First-principles data

[HSE06@PBE] Cd2HfGeO6 [#146]: calculated minimum vertical band gap = 3.502 eV
[DFT-PBE] Be4Se3S [#215]: lowest optical-branch frequency at the BZ center (negative for an imaginary mode) = 143.0 cm⁻¹, orientationally averaged electronic relative permittivity εr,∞ = 5.835
[optB88-vdW] CaAgCoAs2 [I-4m2], -1% biaxial strain in the (001) plane: magnetization M = 0.0 μ_B/atom
[DFT-PBEsol] zinc metastannate [#12]: heat of formation = -1.6 eV atom⁻¹
[DFT-PBE] HfMoO4F2 [#47], at 2 gigapascals: DOS within ~0.2 eV of EF = 0.239 states/eV per atom
[MS2] GeSi4C [#8]: DOS within ~0.2 eV of EF = 0.047 states/eV per atom
[DFT-PBEsol] ZrSnO4 [#31]: calculated band gap Eg = 2.2 eV
[rSCAN] HgZn5S6 [#6] (remark: doubtful: it includes the strain energy of another functional's geometry): heat of formation = -0.8 eV atom⁻¹
[DFT-PBEsol] HfNbSi2C4 [P3m1], +1.5% uniaxial strain along [0001]: avg. transverse strain εT = -0.389 %
[DFT-PBE] In2Ag3Ge2 [#12]: crystallographic density Dx = 8.107 g cm⁻³, mean nearest-neighbour (NN) spacing = 2.877 Å, a-axis length = 5.356 Å, b lattice parameter = 3.280 Å, cell length c = 16.39 Å, conventional unit cell angle β = 96.29 deg
[DFT-PBEsol] InNaO [#123]: DOS within ~0.2 eV of EF = 0.223 states/eV per atom, Hill-averaged shear modulus GH = 37.88 GPa, Hill-averaged Young's modulus = 91.60 GPa, elastic constant C11 = 73.70 GPa, elastic constant C12 = 26.05 GPa, elastic constant C13 = 22.52 GPa
[DFT-r2SCAN] TiReGe [#189], -1% strain applied along the [11-20] axis: strain energy per atom = 1.386 meV per atom, uniaxial normal stress (compression negative) = -2.917 GPa
[SCAN] calcium sulfate [#216], at 2 gigapascals: calculated band gap Eg = 5.7 eV
[WC] GaAl7As8 [#12], -2.25% strain applied along the [100] axis: DOS within ~0.4 eV of EF = 0.205 states/eV per atom
[DFT-r2SCAN] HfZr2SiO8 [#38] (remark: doubtful): hole conductivity effective mass (directional harmonic mean) = 2.193 mₑ
[DFT-PBE] Sc2O3 [P-3m1]: hole conductivity effective mass (directional harmonic mean) = 0.836 mₑ
[DFT-r2SCAN] rock-salt SnTe [Fm-3m] (remark: doubtful: the gap is so narrow that the bands may be crossed or inverted): calculated band gap Eg = 0.1 eV; vs lab value: band gap 0.18 eV (rock salt)
[DFT-PBE] ZrTa3Nb4N8 [#156], -0.5% (0001) biaxial strain: DOS within ~0.4 eV of EF = 0.234 states/eV per atom, strain energy per atom = 1.293 meV per atom, ⟨σ∥⟩ (tension positive) = -3.576 GPa
[DFT-PBE] delafossite AgRhO2: calculated band gap Eg = 0.5 eV; vs lab value: optical gap 1.7 eV (the onset of absorption, at an unstated temperature, by diffuse reflectance, on a powder in KBr)
[DFT (LDA)] Re3MoO12 [P4/mmm] (remark: doubtful: it includes the strain energy of another functional's geometry): heat of formation = -2.1 eV atom⁻¹
[DFT-PBEsol] Sb2SeTe2, two-dimensional (2D) nanosheet, in-plane εxx = εyy = -1% (remark: doubtful): E_vac − E_VBM = 5.3 eV
[DFT-PBE] TiYTa2O8 [C2]: lowest optical-branch frequency at the BZ center (negative for an imaginary mode) = 88.32 cm⁻¹
[DFT-PBEsol] Ba2ZrTiO6 [#225]: static dielectric constant ε0 = 107
[LAK] ScRh6C2Se2 [Pm]: DOS within ~0.4 eV of EF = 0.527 states/eV per atom
[PBE+D3(BJ)] orthorhombic zinc silicon nitride [#33]: calculated minimum vertical band gap = 3.678 eV
[DFT-PBE] CsAlSeTe [#69], +1.5% strain applied along the [010] axis: a-axis length = 6.992 Å, b lattice parameter = 12.61 Å, cell length c = 13.08 Å, crystallographic density Dx = 4.223 g cm⁻³, mean nearest-neighbour (NN) spacing = 2.772 Å, shortest Cs–neighbor distance in the first coordination shell = 3.496 Å
[GW (G0W0 from PBE)] SnSiN2O [#9]: calculated band gap Eg = 3.8 eV
[DFT-r2SCAN] silicon: calculated band gap Eg = 0.8 eV; vs lab value: band gap 1.11 eV (cubic)
[PET-MAD-S 1.6 (machine-learned potential)] HgMg5Te6 [#8]: volume per atom = 34 Å^3/atom
[EAM (force field)] MoWCo4 [#187]: elastic constant C44 = 52.23 GPa, νH = 0.345, vL (polycrystal) = 5.066 km/s, transverse sound velocity vt of the polycrystalline aggregate = 2.463 km/s, elastic Debye temperature θD = 351.4 K
[RPBE] lanthanum scandate [#156]: volume per atom = 15 Å^3/atom; vs lab value: LaScO3 (Pnma): volume 13.31 Å³/atom (diffraction)
[DFT-PBE] PbSnO2, two-dimensional (2D) nanosheet, +2% in-plane uniaxial strain perpendicular to the shortest lattice vector, other dimensions fixed: E_vac − E_VBM = 4.6 eV